First-principles data

KCuTe (space group P63/mmc) | DFT-r2SCAN | electronic permittivity by r2SCAN: 6.53
SiO2 chabazite containing 10 –S– linkages | r2SCAN-D4 | density: 1.75 g/cm³
α-Cs3Sb2Cl9 (space group P-3m1) | r2SCAN+rVV10 | formation energy: -1.72 eV per atom
Sr(HSeO3)2 (space group P-1) | r2SCAN+rVV10 | depth of the self-trapped hole's level: 2.79 eV | hole self-trapping energy: 1.05 eV
orthorhombic LaScO3 (space group Pnma) | r2SCAN+rVV10 | volume: 13.2 Å³ per atom; vs experiment: volume 13.31 Å³/atom (diffraction)
SnPt4RhP (space group #123) | DFT-r2SCAN | magnetic moment: 0.00 μB per atom
dimerized H2N-Si(CH2)-S-Si-OH surface subjected to +0.5% strain | VASP (PBE, half hole) | N 1s shift: -0.47 eV | Si 2p shift of the right atom: 1.46 eV
HgAlF5 (space group C2/c) | DFT-r2SCAN | formation energy: -2.86 eV per atom